MnFeCo3Pt3 [Pmmm] by LDA → volume 12.1 Å³/atom
rock-salt tin selenide, (001) biaxial strain, ε = -1% by GGA-PBEsol → volume 25.7 Å³/atom; vs experiment: unstrained SnSe (Fm-3m): volume 27.27 Å³/atom (diffraction)
CsLiH₄SO₅ [Cm], (001) biaxial strain, ε = +3% by HSE06@PBE → calculated band gap 5.41 eV
HfSn2N4 [Pm] by HSE06@PBE → calculated band gap 1.65 eV
Ge2Au2Te5 [P-3m1], -2.4% uniaxial strain along [1-100] by rev-vdW-DF2 (remark: doubtful) → density of states within about 0.2 eV of the Fermi level 0.401 states/eV per atom
GaTe (gallium telluride), sheet by GGA-PBEsol → hole mass (harmonic mean over directions) 0.322 m_e
CdHgTe₂ [P3m1] by PET-OMat-S (machine-learned potential) → lowest optical phonon at the zone centre (negative if imaginary) 24.49 cm⁻¹
HfMoN₂ [P-6] by GGA-PBEsol (remark: doubtful: it includes the strain energy of another functional's geometry) → energy of formation -1.28 eV/atom